First-principles data

According to GGA-PBEsol, RuCoFeGe (P3m1) (3 + 3 superlattice) has a density of states within about 0.4 eV of the Fermi energy of 0.850 states/eV per atom, a degree of spin polarisation around E_F of -29.49 %, a VRH shear modulus G of 84.15 GPa, an E_VRH of 224.3 GPa, a largest on-site spin moment of 2.907 Bohr magnetons and a polycrystalline Poisson's ratio ν (Hill average) of 0.333.
According to HSE06, ordered Sr0.5Ca0.5NbO3 (P4/mmm) (1 + 1 superlattice) has a density of states within about 0.4 eV of the Fermi energy of 0.217 states/eV per atom.
At the GGA-PBEsol level, clausthalite (PbSe) shows an average volume per atom of 28.4 A^3/atom. Measurements on it find a volume of 28.67 Å³/atom (298 K, diffraction).
At the HSE06 level, WAs (Pnma) shows an E_form of -0.01 eV atom⁻¹.
According to SCAN, Y2CdAg (Fm-3m) has a density of states within about 0.4 eV of the Fermi energy of 0.701 states/eV per atom.
At the GGA-PBEsol level, Ni2Sn3 (P-3m1) shows a B_0 of 95 GPa.
According to r²SCAN, Al2RuCu (P4/mmm) (2 + 2 superlattice) has an E_form of -0.54 eV atom⁻¹.
At the LDA level, GaLiCo4Ge2 (P4/mmm) (1 + 1 superlattice) shows a density of states within about 0.4 eV of the Fermi energy of 0.608 states/eV per atom.
At the HSE06 level, Ba2HgSn (P4/mmm) shows a density of states within about 0.4 eV of the Fermi energy of 0.440 states/eV per atom.
At the HSE06 level, LaSCl (P4/nmm) (remark: doubtful: it includes the strain energy of another functional's geometry) shows an E_form of -2.44 eV atom⁻¹.
At the r²SCAN level, ordered Hf0.5Ti0.5CoB3 (Amm2) (1 + 1 superlattice) shows an E_form of -0.70 eV atom⁻¹.
At the r²SCAN level, Al2BiGaO6 (R3) (2 + 2 superlattice) shows an average volume per atom of 10.1 A^3/atom.
According to rev-vdW-DF2, a free-standing 2D crystal of SnMgSi2O6 (two layers, parallel, Sn over Si) has a calculated bandgap of 2.78 eV.
According to r²SCAN, ordered Hf3Sn0.5Ge0.5N (C2/m) (2 + 2 superlattice) has a density ρ of 12.82 g/cc, an average nearest-neighbor distance ⟨d_NN⟩ of 2.360 Å, an a of 11.30 Å, a b lattice parameter of 3.409 Å, a lattice parameter c of 17.35 Å and a conventional unit-cell parameter β of 90.11 degrees.
According to r²SCAN, AlMnB (C2/m) has an average volume per atom of 10.3 A^3/atom.
According to HSE06, NbHfSeSTe2 (P3m1) (1 + 1 superlattice) has a density of states within about 0.4 eV of the Fermi energy of 0.407 states/eV per atom.